* NdSi3N5 in Imm2: the learned potential PET-OMat, at its own relaxed structure and not DFT's mean atomic volume of the MLFF-optimized structure 13.54 Å³ per atom, MLFF-predicted E_form after MLFF relaxation -0.691 eV atom⁻¹, MLIP energy above competing phases (MLIP-relaxed structures) 553 meV/atom
* CaBeO2 in I-42d: the learned potential PET-MAD, at its own relaxed structure and not DFT's mean atomic volume of the MLFF-optimized structure 10.11 Å³ per atom, MLFF-predicted E_form after MLFF relaxation -2.920 eV atom⁻¹, MLIP energy above competing phases (MLIP-relaxed structures) 180 meV/atom
* UMo25Be in R3m: the learned potential PET-OMATPES, at its own relaxed structure and not DFT's mean atomic volume of the MLFF-optimized structure 15.70 Å³ per atom, MLFF-predicted E_form after MLFF relaxation 0.076 eV atom⁻¹, MLIP energy above competing phases (MLIP-relaxed structures) 95 meV/atom
* PtGe in P2_13: the learned potential PET-MAD, at its own relaxed structure and not DFT's mean atomic volume of the MLFF-optimized structure 18.94 Å³ per atom, MLFF-predicted E_form after MLFF relaxation -0.246 eV atom⁻¹, MLIP energy above competing phases (MLIP-relaxed structures) 216 meV/atom; vs measured: PtGe (Pnma): volume 16.08 Å³/atom (diffraction); PtGe (Pnma): formation enthalpy -90.79 kJ/mol (direct synthesis calorimetry)
* LiWSbO6 in P3: the learned potential PET-MAD, at its own relaxed structure and not DFT's mean atomic volume of the MLFF-optimized structure 12.23 Å³ per atom, MLFF-predicted E_form after MLFF relaxation -1.910 eV atom⁻¹, MLIP energy above competing phases (MLIP-relaxed structures) 141 meV/atom
* Li3Rh in Pm-3n: the learned potential PET-MAD, at its own relaxed structure and not DFT's mean atomic volume of the MLFF-optimized structure 13.48 Å³ per atom, MLFF-predicted E_form after MLFF relaxation -0.002 eV atom⁻¹, MLIP energy above competing phases (MLIP-relaxed structures) 100 meV/atom
* LaC2 in Pa-3: the learned potential PET-MAD, at its own relaxed structure and not DFT's mean atomic volume of the MLFF-optimized structure 17.56 Å³ per atom, MLFF-predicted E_form after MLFF relaxation -0.096 eV atom⁻¹, MLIP energy above competing phases (MLIP-relaxed structures) 230 meV/atom; vs measured: LaC2 (I4/mmm): volume 16.95 Å³/atom (diffraction), formation enthalpy -17 kcal/mol (298 K)
* Ag2Sr3CaO6 in Cm: the learned potential PET-MAD, at its own relaxed structure and not DFT's mean atomic volume of the MLFF-optimized structure 15.15 Å³ per atom, MLFF-predicted E_form after MLFF relaxation -2.121 eV atom⁻¹, MLIP energy above competing phases (MLIP-relaxed structures) 37 meV/atom
* Zr11Ga5 in Amm2: the learned potential PET-MAD, at its own relaxed structure and not DFT's mean atomic volume of the MLFF-optimized structure 20.86 Å³ per atom, MLFF-predicted E_form after MLFF relaxation -0.458 eV atom⁻¹, MLIP energy above competing phases (MLIP-relaxed structures) 70 meV/atom
* Li8BaPd in R-3m: the learned potential PET-MAD, at its own relaxed structure and not DFT's mean atomic volume of the MLFF-optimized structure 22.09 Å³ per atom, MLFF-predicted E_form after MLFF relaxation -0.060 eV atom⁻¹, MLIP energy above competing phases (MLIP-relaxed structures) 69 meV/atom
* Ti2Ir3Au3 in P4/mmm: the learned potential PET-MAD, at its own relaxed structure and not DFT's mean atomic volume of the MLFF-optimized structure 16.12 Å³ per atom, MLFF-predicted E_form after MLFF relaxation -0.466 eV atom⁻¹, MLIP energy above competing phases (MLIP-relaxed structures) 122 meV/atom
* CsNi3InS2 in R-3m: the learned potential PET-OMATPES, at its own relaxed structure and not DFT's mean atomic volume of the MLFF-optimized structure 23.82 Å³ per atom, MLFF-predicted E_form after MLFF relaxation -0.582 eV atom⁻¹, MLIP energy above competing phases (MLIP-relaxed structures) 101 meV/atom